Simulation summary

CsRbPdF6 in P3m1
functional: r2SCAN + spin-orbit coupling
r2SCAN band gap with spin-orbit coupling: 2.70 eV

Hf3Ni4As4 in I-42m
functional: r2SCAN + spin-orbit coupling
r2SCAN band gap with spin-orbit coupling: 0.60 eV

UNa2Te2O10 in C2/m
functional: r2SCAN + spin-orbit coupling
r2SCAN band gap with spin-orbit coupling: 2.19 eV

C$_{12}$H$_{26}$O$_2$ in P2$_1$/c
functional: r2SCAN + spin-orbit coupling
r2SCAN band gap with spin-orbit coupling: 6.29 eV

FrNH2 in P21/m
functional: r2SCAN + spin-orbit coupling
r2SCAN band gap with spin-orbit coupling: 1.93 eV

NaInGa$_2$Cl$_8$ in P-3
functional: r2SCAN + spin-orbit coupling
r2SCAN band gap with spin-orbit coupling: 4.86 eV

Ag$_5$MgSbO$_6$ in P-31c
functional: r2SCAN + spin-orbit coupling
r2SCAN band gap with spin-orbit coupling: 0.36 eV

RuSbTe in P2$_1$
functional: r2SCAN + spin-orbit coupling
r2SCAN band gap with spin-orbit coupling: 0.90 eV
experiment: RuSbTe (P21/c): band gap = 0.5 eV

Sc$_2$O$_2$BrCl in Pmm2
functional: r2SCAN + spin-orbit coupling
r2SCAN band gap with spin-orbit coupling: 3.79 eV

PbZr(PO$_4$)$_2$ in C2/m
functional: r2SCAN + spin-orbit coupling
r2SCAN band gap with spin-orbit coupling: 4.33 eV

CsBCl$_4$ in P4$_2$/nmc
functional: r2SCAN + spin-orbit coupling
r2SCAN band gap with spin-orbit coupling: 5.77 eV

TlPbSeI in R3m
functional: r2SCAN + spin-orbit coupling
r2SCAN band gap with spin-orbit coupling: 0.71 eV

BaTiS$_3$ in Cmc2$_1$
functional: r2SCAN + spin-orbit coupling
r2SCAN band gap with spin-orbit coupling: 0.23 eV
experiment: BaTiS3 (quasi-1D hexagonal, P63cm): band gap = 0.28 eV (optical absorption)

LiCaRhF$_6$ in P-31c
functional: r2SCAN + spin-orbit coupling
r2SCAN band gap with spin-orbit coupling: 2.70 eV

CsCl-type NH$_4$F
functional: r2SCAN + spin-orbit coupling
r2SCAN band gap with spin-orbit coupling: 7.49 eV

YAc(CN$_2$)$_3$ in R3
functional: r2SCAN + spin-orbit coupling
r2SCAN band gap with spin-orbit coupling: 4.16 eV